When trigonal Mg₂CaAs₂ (P3̄m1) is calculated with DFT-HSE06, the theoretical smallest valence-to-conduction band separation at the same k-point is 2.37 eV, the ρ_calc is 3.39 g cm⁻³ and the ΔE vs. competing phases is -106 meV per atom. In the lab, it shows a density of 3.4 g/cm³ (Al2CaSi2 type, X-ray density).

When orthorhombic gallium(II) sulfide (Pnnm) is calculated with DFT-HSE06, the theoretical smallest valence-to-conduction band separation at the same k-point is 2.78 eV, the ρ_calc is 3.64 g cm⁻³ and the ΔE vs. competing phases is 64 meV per atom. Experiment gives GaS (P63/mmc) a density of 3.86 g/cm³ (298 K). Experiment gives GaS (hexagonal, P63/mmc) a smallest direct gap of 3.05 eV.

We ran DFT-HSE06 on LiBC (P63/mmc) and found that its theoretical smallest valence-to-conduction band separation at the same k-point is 1.95 eV.

We ran DFT-HSE06 on orthorhombic molybdenum(VI) oxide and found that its theoretical smallest valence-to-conduction band separation at the same k-point is 4.27 eV. Measurements on MoO3 (orthorhombic alpha-MoO3, Pnma) find a smallest direct gap of 3.2 eV (nanostructure, diffuse reflectance spectroscopy).

We ran DFT-HSE06 on orthorhombic BeNaH₃ (Pnma) and found that its theoretical smallest valence-to-conduction band separation at the same k-point is 5.11 eV, its ρ_calc is 1.13 g cm⁻³ and its ΔE vs. competing phases is 10 meV per atom.

When cubic Ra₂LiNaF₆ (Fm3̄m) is calculated with r²SCAN+rVV10, the theoretical smallest valence-to-conduction band separation at the same k-point is 7.59 eV.

When orthorhombic AlI₂Br (Cmc2₁) is calculated with DFT-HSE06, the theoretical smallest valence-to-conduction band separation at the same k-point is 4.26 eV.

When orthorhombic HgBa₂As₂ (Cmc2₁) is calculated with DFT-HSE06, the theoretical smallest valence-to-conduction band separation at the same k-point is 0.64 eV.

We ran DFT-HSE06 on trigonal W₂AlTlO₈ (P3̄m1) and found that its theoretical smallest valence-to-conduction band separation at the same k-point is 6.19 eV.

We ran HSE06+D3 on monoclinic LiPS₂ (C2/c) and found that its theoretical smallest valence-to-conduction band separation at the same k-point is 3.01 eV and its ρ_calc is 2.24 g cm⁻³.

When monoclinic Sr₂Li₃I₇ (C2/m) is calculated with DFT-HSE06, the theoretical smallest valence-to-conduction band separation at the same k-point is 4.58 eV and the theoretical band-gap energy (incl. SOC) is 3.96 eV.

When BaSrMgTeO6 (F-43m) is calculated with DFT-HSE06, the theoretical smallest valence-to-conduction band separation at the same k-point is 4.18 eV.